According to SevenNet-0 (machine-learned potential), the magnesium cobalt silicide MgCo₂Si (space group Fm-3m, cubic) has an atomic volume of 11.6 Å^3/atom.
At the DFT (PBEsol) level, the Mn-Fe-Ni compound MnFe₃Ni₈ (space group Fmmm, orthorhombic) shows an atomic volume of 10.7 Å^3/atom.
At the hybrid DFT (HSE06) level, WAlO4 (space group C2/m) (+3% biaxial strain in the (100) plane) shows an atomic volume of 10.2 Å^3/atom. Measurements on unstrained WAlO4 (C2/m) find a volume of 9.78 Å³/atom (diffraction).
According to r2SCAN-L, δ-tungsten mononitride (space group P-6m2, hexagonal) (uniaxial strain ∥ [0001]: +4.5%) has an atomic volume of 10.5 Å^3/atom. Measurements on unstrained WN (P-6m2) find a volume of 10.23 Å³/atom (diffraction).
According to DFT-LDA, Na2TiN2 (space group P-3m1) has an atomic volume of 14.1 Å^3/atom.
According to DFT-LDA, ordered Cd₀.₂₅Hg₀.₇₅Se (space group R3m, rhombohedral) has an atomic volume of 28.6 Å^3/atom.
According to r2SCAN+D3(BJ), C₁₀H₁₆N₄O₄ (space group P2₁/c, monoclinic) (pressure: 1 GPa) has an atomic volume of 8.7 Å^3/atom. When C10H16N4O4 (P21/c) at ambient pressure is measured, the volume is 9.65 Å³/atom (diffraction).
At the r2SCAN+D3(BJ) level, Mo₃SSe₅ (space group Cm, monoclinic) shows an atomic volume of 20.1 Å^3/atom.
At the PET-OMat-S (machine-learned potential) level, the titanium chromium nitride Ti₄CrN₅ (space group R-3m, rhombohedral) shows an atomic volume of 9.4 Å^3/atom.
At the DFT (PBEsol) level, the zirconium tantalum germanide Zr₅TaGe₄ (space group P4/m, tetragonal) shows an atomic volume of 18.4 Å^3/atom.
According to r2SCAN+D3(BJ)-ATM, Sc₄SbTe₃ (space group Pmm2, orthorhombic) has an atomic volume of 25.4 Å^3/atom.
At the DFT (r2SCAN) level, the W-Cu compound WCu₅ (space group Amm2, orthorhombic) shows an atomic volume of 12.4 Å^3/atom.
At the N12 level, GaIn5As3Sb3 (space group Pmm2) shows an atomic volume of 30.3 Å^3/atom.
According to DFT (PBEsol), Cr5Ir (space group P4/mmm) has an atomic volume of 11.7 Å^3/atom.
At the PBEsol+D3 level, Au2AlGaSe4 (space group I222) shows an atomic volume of 21.9 Å^3/atom.
According to DFT (r2SCAN), the Fe-Pd-Mn compound FePd₄Mn₄ (space group C2/m, monoclinic) (remark: not the ground state; doubtful: it relaxed to a cell whose proportions differ from the given one's by over 8%) has an atomic volume of 15.0 Å^3/atom.
According to DFT (r2SCAN), SbIn₃S₄Te₂ (space group Cm, monoclinic) (uniaxial strain ∥ [001]: +0.8%) has an atomic volume of 33.0 Å^3/atom.
According to DFT (r2SCAN), YSc4Ni5 (space group P4/mmm) has an atomic volume of 16.3 Å^3/atom.
According to DFT (r2SCAN), Hg2Cd3S4Te (space group R3m) has an atomic volume of 27.5 Å^3/atom.
At the DFT (PBEsol) level, ordered Ge₀.₅Si₀.₅O₂ (space group P-42₁m, tetragonal) (+1.6% biaxial strain parallel to (001)) shows an atomic volume of 8.9 Å^3/atom.
According to hybrid DFT (HSE06), the Ir-Mo-Al compound IrMo₄Al₅ (space group P4/mmm, tetragonal) has an atomic volume of 14.8 Å^3/atom.
At the DFT (PBEsol) level, Al3Y3AgCuZn (space group P-6) shows an atomic volume of 19.6 Å^3/atom.
At the r2SCAN-L level, the Ta-Ru-Co compound TaRuCo (space group P6₃/mmc, hexagonal) shows an atomic volume of 13.8 Å^3/atom.
According to GFN1-xTB (tight binding), ordered Ge₀.₇₅Si₀.₂₅ (space group P2₁/m, monoclinic) has an atomic volume of 23.7 Å^3/atom.
At the DFT (r2SCAN) level, the titanium iron telluride Ti₃FeTe₆ (space group R-3, rhombohedral) shows an atomic volume of 23.6 Å^3/atom.
At the DFT (PBEsol) level, Sc2InS (space group R-3m) (-1.5% uniaxial strain along [1-100]) shows an atomic volume of 20.1 Å^3/atom.
At the DFT (r2SCAN) level, SrMgIn2Ga2 (space group P-3m1) shows an atomic volume of 24.4 Å^3/atom.
At the rVV10 level, C₆H₆Se₄ (space group P2₁, monoclinic) (pressure: 0.5 GPa) shows an atomic volume of 13.4 Å^3/atom.
At the PET-OMAD-S (machine-learned potential) level, Cu2CdSiSe2Te2 (space group C2) (-1% uniaxial strain along [001]) shows an atomic volume of 24.5 Å^3/atom.
According to BEEF-vdW, the lithium ytterbium copper phosphide LiYbCu₂P₂ (space group P-3m1, trigonal) has an atomic volume of 14.9 Å^3/atom.
According to DFT (PBEsol), the cesium potassium gallium fluoride Cs₂KGaF₆ (space group Fm-3m, cubic) has an atomic volume of 17.9 Å^3/atom.
At the DFT (r2SCAN) level, ordered W₀.₅Mo₀.₅ (space group Cmm2, orthorhombic) (+2% biaxial strain parallel to (001)) shows an atomic volume of 16.2 Å^3/atom.